| formula | symmetry | theory | maximum atomic magnetic moment μ_max [Bohr magnetons] | saturation magnetisation μ_0M_s [T] | spin polarization ratio at the Fermi energy (absolute value) [%] | energy by which FM order is favored over the best competing order [meV per magnetic atom] | experiment |
|---|---|---|---|---|---|---|---|
| D019 Fe3Ga | P63/mmc | r²SCAN | 2.61 | 1.77 | 22 | 61 | Fe3Ga (Fm-3m): ordered moment 2.5 μB (for Fe) |
| Mn2Pd9Sc | P4/mmm, #123 | r²SCAN | 4.18 | 0.00 | 0.00 | -9 | - |